{"formula": "SrH2O2", "sg": "Pnma, #62", "xc": "HISS", "calculated widest gap near the Fermi level [eV]": 6.877, "calculated gap between filled and empty levels [eV]": 6.877}
{"formula": "B4P2AsSb", "sg": "Pmm2, #25", "case": "neutral boron-on-phosphorus antisite, 32-atom cell", "xc": "HSE06 hybrid DFT", "calculated widest gap near the Fermi level [eV]": 0.875, "calculated gap between filled and empty levels [eV]": 0.000}
{"formula": "ZnWO4 (zinc tungstate)", "sg": "P2/c, #13", "case": "silicon at the oxygen position (3-fold site), 1 in 16", "xc": "HSE06 hybrid DFT", "calculated widest gap near the Fermi level [eV]": 2.015, "calculated gap between filled and empty levels [eV]": 2.015}
{"formula": "BaNiO3", "sg": "P63mc", "xc": "HSE06 hybrid DFT", "calculated widest gap near the Fermi level [eV]": 3.132, "calculated gap between filled and empty levels [eV]": 3.132}
{"formula": "sodium magnesium tin selenide Na2MgSnSe4", "sg": "I-4, #82", "case": "cadmium at the sodium position (site 1 of 2), 1 in 8", "xc": "HSE06 hybrid DFT", "calculated widest gap near the Fermi level [eV]": 2.406, "calculated gap between filled and empty levels [eV]": 0.000}
{"formula": "beta-MgMoO4", "sg": "C2/m", "case": "P substituting for O (site 1 of 5), 1 in 32", "xc": "DFT (PBEsol)", "calculated widest gap near the Fermi level [eV]": 1.606, "calculated gap between filled and empty levels [eV]": 0.392, "measured": "undoped MgMoO4 (C2/m): band gap = 4.97 eV (single crystal, optical absorption edge)"}
{"formula": "rubidium platinum selenide RbPt2Se3", "sg": "R-3m, #166", "xc": "DD-r2SCANH", "calculated widest gap near the Fermi level [eV]": 1.800, "calculated gap between filled and empty levels [eV]": 1.800}
{"formula": "Hf2ZrS4Se2", "case": "Nb substituting for Zr in a sheet, 1 in 4", "xc": "DFT (PBEsol)", "calculated widest gap near the Fermi level [eV]": 0.532, "calculated gap between filled and empty levels [eV]": 0.000}
{"formula": "MgIn2Se4 (magnesium indium selenide)", "sg": "I-4, #82", "case": "mercury at the indium position (site 1 of 2), 1 in 10", "xc": "DD-RSH-CAM", "calculated widest gap near the Fermi level [eV]": 1.921, "net spin moment of the cell [μB]": 1, "largest spin moment on one atom [μB]": 0.123}
{"formula": "Ni2SiO4", "sg": "Fd-3m", "case": "N substituting for O, 1 in 16", "xc": "HSE06 hybrid DFT", "calculated widest gap near the Fermi level [eV]": 1.872, "calculated gap between filled and empty levels [eV]": 1.149, "net spin moment of the cell [μB]": 15, "largest spin moment on one atom [μB]": 1.712}
{"formula": "As2Se5 (arsenic pentaselenide)", "sg": "Fdd2, #43", "case": "phosphorus at the selenium position (next to 1 As and 1 Se), 1 in 20", "xc": "M08-SO", "remark": "doubtful", "calculated widest gap near the Fermi level [eV]": 3.516, "net spin moment of the cell [μB]": 1, "largest spin moment on one atom [μB]": 0.340}
{"formula": "francium cobalt fluoride FrCoF3", "sg": "P63/mmc, #194", "case": "copper at the cobalt position, 1 in 6", "xc": "r2SCAN meta-GGA", "remark": "doubtful: the run may have ended in a false, metastable or unconverged electronic or spin state", "calculated widest gap near the Fermi level [eV]": 1.148, "calculated gap between filled and empty levels [eV]": 0.000}
{"formula": "lead tin telluride Pb5SnTe6", "sg": "P2/m, #10", "case": "neutral lead vacancy (site 2 of 3), 24-atom cell", "xc": "HSE06 hybrid DFT", "calculated widest gap near the Fermi level [eV]": 0.830, "calculated gap between filled and empty levels [eV]": 0.000}
{"formula": "MnSb2Te4", "sg": "P-1", "case": "In substituting for Mn (site 2 of 2), 1 in 4", "xc": "r2SCAN0", "remark": "not the ground state; doubtful: the moment doesn't fit the electron count, so bands are partly filled on this k-mesh", "calculated widest gap near the Fermi level [eV]": 0.430, "calculated gap between filled and empty levels [eV]": 0.000, "net spin moment of the cell [μB]": 15, "largest spin moment on one atom [μB]": 4.706}
{"formula": "BaCuAsS4", "sg": "I-4, #82", "case": "selenium at the sulfur position, 25% Se", "xc": "r2SCAN meta-GGA", "calculated widest gap near the Fermi level [eV]": 1.191, "calculated gap between filled and empty levels [eV]": 1.191}
{"formula": "rubidium potassium iron oxide Rb4K2Fe2O5", "sg": "Cm, #8", "case": "aluminum at the iron position (site 1 of 2), 1 in 4", "xc": "DFT (PBEsol)", "remark": "doubtful", "calculated widest gap near the Fermi level [eV]": 0.401}
{"formula": "magnesium vanadium oxide MgVO2", "sg": "I41/amd, #141", "case": "strontium at the magnesium position, 1 in 8", "xc": "HSE06 hybrid DFT", "calculated widest gap near the Fermi level [eV]": 2.015, "calculated gap between filled and empty levels [eV]": 2.015, "net spin moment of the cell [μB]": 0.001, "largest spin moment on one atom [μB]": 2.595}
{"formula": "akimotoite (magnesium metasilicate)", "case": "hydrogen at the oxygen position, 1 in 42", "xc": "HSE06 hybrid DFT", "calculated widest gap near the Fermi level [eV]": 4.716, "calculated gap between filled and empty levels [eV]": 2.417, "net spin moment of the cell [μB]": 1, "largest spin moment on one atom [μB]": 0.108, "measured": "undoped MgSiO3 (enstatite, Pbca): band gap = 8.8 eV (300 K, normal-incidence specular reflectance)"}
{"formula": "rocksalt lead(II) selenide", "case": "calcium at the lead position, 1 in 16", "xc": "GW (G0W0 from r2SCAN)", "calculated widest gap near the Fermi level [eV]": 0.754, "calculated gap between filled and empty levels [eV]": 0.754, "measured": "undoped PbSe (halite, Fm-3m): band gap = 0.26 eV (298 K)"}
{"formula": "ZrV2O7 (zirconium vanadate)", "sg": "Pa-3, #205", "case": "platinum at the zirconium position, 1 in 4", "xc": "optB88-vdW", "calculated widest gap near the Fermi level [eV]": 1.674, "calculated gap between filled and empty levels [eV]": 1.674, "measured": "undoped ZrV2O7 (Pa-3): optical gap = 2.05 eV (ceramic, 298 K, UV-vis absorption)"}
{"formula": "orthorhombic ZnGeN2", "sg": "Pna21", "case": "W substituting for Ge, 1 in 8", "xc": "HSE06 hybrid DFT", "calculated widest gap near the Fermi level [eV]": 2.340, "calculated gap between filled and empty levels [eV]": 0.391, "net spin moment of the cell [μB]": 2, "largest spin moment on one atom [μB]": 0.959, "measured": "undoped ZnGeN2 (orthorhombic, Pna21): band gap = 3.3 eV (direct)"}
{"formula": "As2OS2", "sg": "P1", "case": "neutral O vacancy (site 2 of 2), 30-atom cell", "xc": "HISS", "calculated widest gap near the Fermi level [eV]": 2.152, "calculated gap between filled and empty levels [eV]": 2.152}
{"formula": "GaAl5P3As3", "sg": "Pm, #6", "xc": "HSE06 hybrid DFT", "calculated widest gap near the Fermi level [eV]": 2.056, "calculated gap between filled and empty levels [eV]": 2.056}
{"formula": "ordered LiInS0.5Te1.5", "sg": "C2, #5", "xc": "evGW@r2SCAN", "calculated widest gap near the Fermi level [eV]": 2.679, "calculated gap between filled and empty levels [eV]": 2.679}
{"formula": "Y3O4Cl", "sg": "Cmcm, #63", "case": "neutral oxygen vacancy (site 1 of 3), 32-atom cell", "xc": "HSE06 hybrid DFT", "calculated widest gap near the Fermi level [eV]": 3.680, "calculated gap between filled and empty levels [eV]": 1.716}
{"formula": "magnesium zinc oxide Mg2ZnO3", "sg": "P-3m1, #164", "case": "silver at the zinc position, 1 in 4", "xc": "HSE06@PBE", "calculated widest gap near the Fermi level [eV]": 1.627, "calculated gap between filled and empty levels [eV]": 1.399, "net spin moment of the cell [μB]": 1, "largest spin moment on one atom [μB]": 0.439}
{"formula": "manganese hafnium fluoride MnHfF6", "sg": "Fm-3m, #225", "case": "neutral manganese vacancy, 32-atom cell", "xc": "HSE06 hybrid DFT", "calculated widest gap near the Fermi level [eV]": 3.778, "calculated gap between filled and empty levels [eV]": 0.000, "net spin moment of the cell [μB]": 13, "largest spin moment on one atom [μB]": 4.124}
{"formula": "ordered Cd0.4Hg0.4Zn0.2Se", "sg": "I-4m2, #119", "case": "sulfur at the selenium position (next to 2 Cd and 2 Zn), 20% S", "xc": "HSE06 hybrid DFT", "calculated widest gap near the Fermi level [eV]": 0.761, "calculated gap between filled and empty levels [eV]": 0.761}
{"formula": "hexagonal tungstic oxide", "sg": "P63/mcm, #193", "case": "phosphorus at the oxygen position (next to 1 W), 1 in 18", "xc": "TASK", "remark": "doubtful", "calculated widest gap near the Fermi level [eV]": 0.667, "measured": "undoped WO3 (P21/c): band gap = 2.7 eV (indirect)"}
{"formula": "GaS (gallium(II) sulfide)", "sg": "R-3m, #166", "xc": "v2-sregTM", "calculated widest gap near the Fermi level [eV]": 1.907, "calculated gap between filled and empty levels [eV]": 1.907, "measured": "GaS (3-layer polytype, R-3m): band gap = 2.55 eV (film, room-temperature photoluminescence)"}
{"formula": "zinc metagermanate ilmenite", "case": "cobalt at the germanium position, 1 in 8", "xc": "HSE06 hybrid DFT", "remark": "doubtful: the run may have ended in a false, metastable or unconverged electronic or spin state", "calculated widest gap near the Fermi level [eV]": 2.594, "calculated gap between filled and empty levels [eV]": 2.594, "net spin moment of the cell [μB]": 1, "largest spin moment on one atom [μB]": 1.240}
{"formula": "TiO2-II", "sg": "Pbcn", "case": "Ge substituting for Ti, 1 in 8", "xc": "GFN1-xTB (tight binding)", "calculated widest gap near the Fermi level [eV]": 2.037, "calculated gap between filled and empty levels [eV]": 2.037, "measured": "TiO2 (Pbcn): band gap = 3.18 eV (powder, nanostructure, valence-loss EELS and UV-VIS diffuse reflectance)"}